Simulation summary

compound  symmetry  system  method  remark  volume [A^3/atom]  measured
ordered GaTe0.5Se0.5  P63mc, no. 186  (0001) plane strained biaxially by -1.6%  r2SCAN+D3(BJ)  -  26.8  -
BaGe2  P6/mmm, no. 191  -  DFT-r2SCAN  -  28.3  BaGe2 (I41/amd): volume = 27.93 Å³/atom (diffraction)
BaY2Hg4  Immm, no. 71  -  SevenNet-l3i5 (machine-learned potential)  -  29.9  -
Hf5Al3  I4/mcm  -  GAM  -  19.7  -
NaB6C  Amm2, no. 38  -  MACE-MPA-0 (machine-learned potential)  -  8.0  -
Pt5Ga3  Pbam  -1% uniaxial strain along [001]  DFT-HSE06  -  14.8  unstrained Pt5Ga3 (Cmmm): volume = 14.74 Å³/atom (diffraction)
V5Se2S2  C2/m, no. 12  (001) plane strained biaxially by +1.2%  DFT-PBEsol  -  14.6  -
ordered GaP0.5As0.375Sb0.125  P3m1, no. 156  -  DFT-PBEsol  -  22.0  -
Rb2CoF4  I4/mmm, no. 139  uniaxial [110] strain of +1%  DFT-r2SCAN  -  16.7  -
TaGe2  P6222, no. 180  -  DFT-PBEsol  -  15.8  volume = 15.79 Å³/atom (diffraction)
Ga2Se2Te  I41md, no. 109  (100) plane strained biaxially by +1%  MACE-MPA-0 (machine-learned potential)  -  30.5  unstrained Ga2Se2Te (I41md): volume = 28.26 Å³/atom (diffraction)
Ti6Y2N  P-3m1, no. 164  at 4.5 GPa  DFT-HSE06  -  17.9  -
La5CSe4  I4, no. 79  -  DFT-HSE06  -  26.8  -
RuCo2AlC  P4/mmm, no. 123  -  optPBE-vdW  -  11.3  -
Ta5VCr2  I4/mmm, no. 139  (110) plane strained biaxially by +4.5%  HSEsol  -  16.3  -
Cd2Hg2Te3S  P1  -  PET-OMAD-S (machine-learned potential)  -  31.8  -
Y2InGa2Sb5  I4mm, no. 107  -  DFT-r2SCAN  -  27.6  -
21H-SiC  -  (0001) plane strained biaxially by -1%  r2SCAN+D3(BJ)  -  10.0  unstrained SiC (R3m): volume = 10.35 Å³/atom (diffraction)
Na3AlF6  I4/mmm, no. 139  at 10 GPa  TPSS  -  12.4  Na3AlF6 (P21/c) at ambient pressure: volume = 11.79 Å³/atom (295 K, diffraction)
L12 Fe3Ga  Pm-3m  spins parallel  DFT-PBEsol  -  11.6  Fe3Ga (Pm-3m): volume = 12.45 Å³/atom (diffraction)
CrV2NbN4  R3m  -  MACE-MPA-0 (machine-learned potential)  -  9.1  -
Mn5Ni  P-62m, no. 189  -  MS-B86bl  -  10.3  -
RbCrI3  C2/m  -  DFT-HSE06  -  40.9  RbCrI3 (C2): volume = 37.65 Å³/atom (diffraction)
Nb4Mo3Ni2  P-3m1, no. 164  -  DFT-HSE06  -  15.5  -
Y7LuC3N  R3m, no. 160  at 4.5 GPa  DFT-HSE06  -  21.0  -
Ru2Co3Ni2  R3m, no. 160  -  DFT-PBEsol  not the ground state  11.4  -
EuNi4Sb2  R-3m, no. 166  -  DFT-r2SCAN  -  17.4  -
BiVCl6  R-3, no. 148  uniaxial [0001] strain of +2%  DFT-r2SCAN  -  25.2  -
Bi3SbSe2Te4  Pm, no. 6  -  r2SCAN+rVV10  -  32.6  -
Mg2TeSO8  P-4m2  -  DFT-HSE06  -  22.6  -
TaW2Co  Fm-3m, no. 225  -  DFT-r2SCAN  not the ground state  15.3  -
Co7Sn  Fm-3m  -  DFT-r2SCAN  -  12.1  -